Simulation summary

rVV10 run on Lu2Br5 (space group P2_1/m, no. 11), +3% uniaxial strain parallel to [010] (remark: doubtful: the average over energy may be far from the value at the Fermi level itself, and can even change the other way) finished: DOS within ~0.4 eV of EF = 0.371 states/eV per atom
r²SCAN run on Ga4NbSe8 (space group C2/m, no. 12) finished: mass density = 5.210 g/cm^3, mean nearest-neighbor separation = 2.451 Å, unit cell dimension a = 17.19 Å, cell parameter along the b axis = 3.707 Å, c-axis length = 12.89 Å, angle between the a and c axes of the conventional cell = 128.8 degrees
PBEsol run on Ba2ZrSnO6 (space group P4/mmm) finished: calculated minimum direct energy gap = 2.616 eV [lab value: BaZr0.5Sn0.5O3 (alloy, Pm-3m): band gap 4.2 eV (UV-vis diffuse reflectance at room temperature)]
r2SCAN+D3(BJ) run on Sc2Si4O11 (space group P-1, no. 2), [100] axis strained by +1.6%, remaining dimensions unchanged (remark: doubtful) finished: hole eff. mass (directional harmonic avg.) = 5.683 m_e
DD-PBE0 run on Al4As3Sb (space group I2_12_12_1, no. 24) finished: median optical transition energy = 4.716 eV
PET-OMat-S (machine-learned potential) run on Pt2NiSi2 (space group P3m1, no. 156) (remark: without LO-TO splitting) finished: highest phonon wavenumber at q = 0 (without LO–TO splitting) = 376 1/cm
MS-PBEl run on ZrTiS4 (space group C2/m, no. 12) finished: calculated Eg = 0.58 eV
LDA run on TiMoS2Te2 (space group P-6m2, no. 187) finished: formation energy from the elements = -0.82 eV/atom
MS-PBEl run on NiTa2Cl12 (space group P-1) finished: highest spin moment of any atom = 1.584 Bohr magnetons
WC run on Ag4CuIn3 (space group P2/m, no. 10) (remark: doubtful: it includes the strain energy of another functional's geometry) finished: formation energy from the elements = 0.03 eV/atom
r²SCAN run on Hg7Se5Te2 (space group R3m, no. 160), +1.5% (0001) biaxial strain finished: unit cell dimension a = 4.526 Å, c-axis length = 75.44 Å, mass density = 7.645 g/cm^3, mean nearest-neighbor separation = 2.710 Å, smallest first-neighbour distance of tellurium = 2.810 Å, longest Te–neighbour distance in the first coordination sphere = 2.847 Å
r²SCAN run on beta-HgS (space group F-43m) finished: atomic volume = 26.2 Å3/atom [lab value: volume 25.05 Å³/atom (diffraction)]
WC run on HfLi4Zn (space group F-43m) finished: DOS within ~0.2 eV of EF = 0.378 states/eV per atom
r2SCAN+rVV10 run on C16H8Se3 (space group P212121) finished: hole eff. mass (directional harmonic avg.) = 3.576 m_e
HSE06+D3 run on C4H8N2O4 (space group C2/m, no. 12), at 4 gigapascals (remark: doubtful: two programs disagree under rVV10) finished: c-axis length = 3.710 Å [lab value: C4H8N2O4 (C2/m): a = 8.205, b = 10.506, c = 4.146 Å (X-ray diffraction, on the paper's own axes)]
SevenNet-0 (machine-learned potential) run on Sn2GeSiO8 (space group I-4, no. 82) finished: incompressibility = 180 GPa
SCAN run on bcc iron finished: DOS within ~0.2 eV of EF = 0.899 states/eV per atom, Fermi velocity averaged over the Fermi surface = 4.025 10⁵ m/s, spin polarization P close to the Fermi level = -60.51 %, highest spin moment of any atom = 2.655 Bohr magnetons [lab value: ordered moment 2.2 μB (for Fe, polarized neutron diffraction)]
SevenNet-l3i5 (machine-learned potential) run on Mn3Fe3PtCo (space group P4mm, no. 99), -0.75% (001) biaxial strain finished: atomic volume = 11.7 Å3/atom
PBEsol+DMFT run on Rb3RhO4 (space group I4/mmm, no. 139), -3% uniaxial strain parallel to [100] (remark: doubtful: the differences between the cells may be largely numerical noise or rounding) finished: largest persistent d-electron local moment in the paramagnet = 0.566 Bohr magnetons
PBEsol run on Sc3Co4Zn (space group R-3m, no. 166), in the Sc3Rh4Zn lattice finished: mean nearest-neighbor separation = 2.627 Å, average Co-site bond length (first coordination sphere) = 2.833 Å
rev-vdW-DF2 run on diarsenic trioxide (space group R3m, no. 160), [1-100] axis strained by -3%, remaining dimensions unchanged (remark: doubtful: it relaxed to a cell whose proportions differ from the given one's by over 8%) finished: E(ε) − E(0) = 8.206 meV per atom, uniaxial stress (tension positive) = -4.527 GPa
r²SCAN run on La3Cu3Sb4 (space group I-43d, no. 220), -0.75% (110) biaxial strain finished: median optical transition energy = 2.420 eV, E(ε) − E(0) = 1.425 meV per atom, half-trace of the in-plane stress tensor (compression negative) = -1.168 GPa
r²SCAN run on 15R-ZnS (space group R3m), -0.75% uniaxial strain along [0001] finished: hole eff. mass (directional harmonic avg.) = 0.445 m_e, E(ε) − E(0) = 0.444 meV per atom, uniaxial stress (tension positive) = -0.902 GPa [lab value: unstrained ZnS (phase not stated): hole mass 0.59 m_e]
MACE-MPA-0+D3(BJ) (machine-learned potential) run on gadolinium(III) oxide (space group P6_3/mmc, no. 194) finished: Voigt–Reuss–Hill shear modulus = 47.90 GPa, Young's modulus (Voigt–Reuss–Hill average) = 127.2 GPa, elastic stiffness constant C11 = 218.6 GPa, elastic stiffness constant C12 = 127.6 GPa, elastic stiffness constant C13 = 76.17 GPa, elastic stiffness constant C33 = 153.3 GPa [lab value: Gd2O3 (C2/m): Young's modulus 157 GPa (powder, sonic resonance); Gd2O3 (monoclinic, C2/m): shear modulus 58 GPa (polycrystal, 293 K, zero porosity, read from graph)]